Calculated properties

1. WRh₃ in P6₃/mmc, substitutional Sn impurity at the W site, with 16.7% tin: hybrid DFT (HSE06) average DOS within approximately ±0.4 eV of the Fermi level 0.519 states/eV per atom
2. Ti₅Nb₄ in Fmmm: DFT (PBEsol) average DOS within approximately ±0.4 eV of the Fermi level 1.628 states/eV per atom, highest Gamma-point phonon wavenumber of the calculated cell 209.7 cm-1
3. PtAu2Zn in P4mm, Al substituting for Zn, 25% Al: DFT-LDA average DOS within approximately ±0.4 eV of the Fermi level 0.301 states/eV per atom
4. SrInSn₄ in Immm, neutral vacant In site, 24-atom supercell: DFT (r2SCAN) average outward displacement of the defect's nearest neighbors -0.060 Å, maximum host-atom displacement Δr_max 0.158 Å
5. ScNiCu in I4mm, substitutional Pt impurity at the Cu site, sublattice concentration 1/9: DFT (r2SCAN) average DOS within approximately ±0.4 eV of the Fermi level 0.685 states/eV per atom
6. Ni₃AgCu₄ in Pmm2: r²SCAN+rVV10 E_form 0.1 eV per atom
7. NiAgIn₄ in P4/mmm, neutral Ni-on-Ag antisite, 24-atom supercell: DFT (r2SCAN) average outward displacement of the defect's nearest neighbors -0.137 Å, maximum host-atom displacement Δr_max 0.140 Å
8. Zn₂NBr in Pna2₁, (100) facet, slab thickness = 9.3 Å: DFT (PBEsol) E_vac − E_VBM 5.7 eV
9. BaAu₂GaGe in P4/nmm: DFT (r2SCAN) cell volume per atom 23 Å3/atom
10. AgCu₂ in P3̄m1, (112̄0) facet, slab thickness = 6.7 Å: DFT (PBEsol) (remark: doubtful: the k-mesh, or the interpolation on it, may be too coarse) average DOS within approximately ±0.2 eV of the Fermi level 0.265 states/eV per atom
11. ilmenite-type ZnTiO3 in R-3, As substituting for Ti, 1 in 8: EV93 total spin moment per cell 0.996 μ_B, largest local magnetic moment (spin contribution) 0.243 μ_B
12. CsKNa₂Te₂ in P4mm, neutral vacant K site, 24-atom supercell, referenced to the pure elements: DFT (r2SCAN) formation energy E_f 2.9 eV
13. NbPd₂Al₃ in P4/mmm: PET-OMat-S (machine-learned potential) softest optical mode frequency at q = 0 (negative if unstable) 81.59 cm-1
14. Nb₃VTe₈ in R3̄m, freestanding sheet, 1-layer slab: rVV10 (remark: not the ground state) net magnetization 0.2 μB/atom
15. YCuO₃ in Pbcm, substitutional Zn impurity at the Cu site, sublattice concentration 1/8: DFT (PBEsol) total spin moment per cell 1 μ_B, largest local magnetic moment (spin contribution) 0.167 μ_B
16. CaFeNiSi₂ in I4̄m2, neutral Si-on-Fe antisite, 45-atom supercell: SCAN+rVV10 average DOS within approximately ±0.4 eV of the Fermi level 0.478 states/eV per atom
17. Pt₄S₃Se₃Te₂ in P1, substitutional Ga impurity at the Pt site (next to 5 S and 1 Se), sublattice concentration 1/8: DFT (r2SCAN) (remark: doubtful: it includes the strain energy of another functional's geometry) substitution energy -0.5 eV
18. Mg₆In₂Ga in P6̄2m, substitutional Zn impurity at the In site, sublattice concentration 1/6: N12 (remark: doubtful) average DOS within approximately ±0.4 eV of the Fermi level 0.313 states/eV per atom
19. TaNbPd4 in Cmmm: r²SCAN+SOC (remark: doubtful: it includes the strain energy of another functional's geometry) E_mix (ref. TaPd₂ and NbPd₂, both I4/mmm) -0.143 meV per atom
20. PtAg₈ in I4/mmm: DFT (PBEsol) average DOS within approximately ±0.2 eV of the Fermi level 0.254 states/eV per atom
21. B27 titanium monosilicide: DFT (r2SCAN) a-axis lattice constant 6.509 Å, unit-cell edge length b 3.630 Å, c-axis lattice parameter 4.991 Å [expt.: a = 6.55, b = 3.64, c = 4.99 Å (published cell of synthetic TiSi, on the paper's own axes)]
22. SiGe in P6₃mc, neutral vacant Si site (site 1 of 3), 36-atom supercell: DFT (r2SCAN) (remark: doubtful: the moment doesn't fit the electron count, so bands are partly filled on this k-mesh) total spin moment per cell 1.087 μ_B, largest local magnetic moment (spin contribution) 0.250 μ_B
23. CaMg₂Al₂N₄ in Cm: DFT (PBEsol) lowest photon energy hν with α ≥ 10 μm⁻¹ 3.450 eV, reflectivity at 589 nm 18.51 %, refractive index at a wavelength of 589 nm 2.510, extinction coefficient κ (λ = 589 nm) 0.000, refractive index at a wavelength of 193 nm 2.128, extinction coefficient κ (λ = 193 nm) 1.247
24. SnPt₂STe₂Se₃ in Cm: r²SCAN+D3(BJ) crystal density 7.710 g/cm^3, average nearest-neighbor distance 2.538 Å, a-axis lattice constant 19.80 Å, unit-cell edge length b 3.826 Å, c-axis lattice parameter 5.874 Å, lattice angle β of the conventional cell 90.46 degrees